formula & symmetry & system & theory & result & experiment \\
\hline
tetragonal CsCrCl3 & I4/mcm & - & r2SCAN+U+rVV10 & mass per unit volume 3.73 g/cm³; ΔE vs. competing phases 6 meV per atom & - \\
Mn(NH3)Se & P21/m & - & r2SCAN+rVV10 & enthalpy of formation -0.6 eV atom⁻¹ & - \\
PbBiAuO2 & Cmcm & - & r2SCAN+rVV10 & bulk modulus B 61 GPa & - \\
orthorhombic Sr2Fe2O5 & Pnma & - & r2SCAN+U & maximum altermagnetic spin splitting 0.07 eV; mean altermagnetic band splitting 0.010 eV; altermagnetic (AM) stabilisation energy ΔE = min(E_non-AM) − min(E_AM) 47.1 meV per magnetic atom & - \\
rhombohedral La2BeTiO6 & R-3 & - & hybrid DFT (HSE06) & average volume per atom 11 Å3/atom & - \\
ReCl2F2 & I4/mmm & - & r2SCAN+rVV10 & enthalpy of formation -1.4 eV atom⁻¹ & - \\
KTlH4 & I41/a & start: HSE06 & G0W0 from HSE06 & min. E_g^dir (G0W0, HSE06 start) 5.95 eV; E_g^dir − E_g (HSE06+G0W0) 0.44 eV & - \\
monoclinic Na2LiNbO4 & P21 & - & DFT (r2SCAN) & theoretical minimum direct band gap 4.92 eV & - \\
tetragonal NaRhP & P4/nmm & spin-restricted & DFT (r2SCAN) & theoretical E_gap 0.0 eV & - \\
tetragonal KAu2Al2 & I4/mmm & spin-restricted & DFT (r2SCAN) & average volume per atom 22 Å3/atom & - \\
monoclinic FeO(OH) & P21/c & - & r2SCAN+U & G 102 GPa; elastic modulus (E) 256 GPa & - \\
beta-AuSe & - & - & r2SCAN+rVV10 & average volume per atom 23 Å3/atom & volume = 23.02 Å³/atom (diffraction) \\
tetragonal Cs4Br2ClF & I4/mmm & - & r2SCAN+rVV10 & magnetic moment 0.0 μ_B/atom & - \\
hexagonal KNbS2 & P63/mmc & - & r2SCAN+rVV10 & average volume per atom 20 Å3/atom & volume = 19.65 Å³/atom (diffraction) \\
eta-AuSn4 & Ccce & - & DFT-PBE & enthalpy of formation -0.1 eV atom⁻¹ & AuSn4 (η, Aea2): formation enthalpy = -38.7 kJ/mol (273 K) \\
rhombohedral KZnCrO3 & R3m & - & hybrid DFT (HSE06) & theoretical minimum direct band gap 3.68 eV & - \\
monoclinic CuSe2O5 & C2/c & - & r2SCAN+rVV10 & theoretical minimum direct band gap 1.56 eV & - \\
YNiGa3Ge & I4mm & - & DFT (r2SCAN) & G 43 GPa; elastic modulus (E) 112 GPa & - \\
laurite (RuS2) & - & - & DFT (r2SCAN) & mass per unit volume 6.14 g/cm³; ΔE vs. competing phases -413 meV per atom; E_coh 4.77 eV atom⁻¹ & density = 6.23 g/cm³ (laurite, calculated from X-ray cell), cohesive energy = 4.87 eV per atom (heats of formation) \\
FePO4 & Cc & - & r2SCAN+U & average volume per atom 17 Å3/atom & FePO4 (P3121): volume = 13.66 Å³/atom (293 K, diffraction) \\
orthorhombic RaTiS3 & Cmc21 & start: r²SCAN & GW (G0W0 from r2SCAN) & theoretical E_gap 1.1 eV & - \\
orthorhombic SrIrPt & Imma & - & DFT (r2SCAN) & magnetic moment 0.0 μ_B/atom & - \\
orthorhombic FeNiB2 & Amm2 & - & DFT (r2SCAN) & magnetic moment 0.0 μ_B/atom & - \\
cubic SmAg4In & F-43m & - & DFT-PBEsol & Hubbard-I f-to-conduction-band excitation energy 6.3 eV & - \\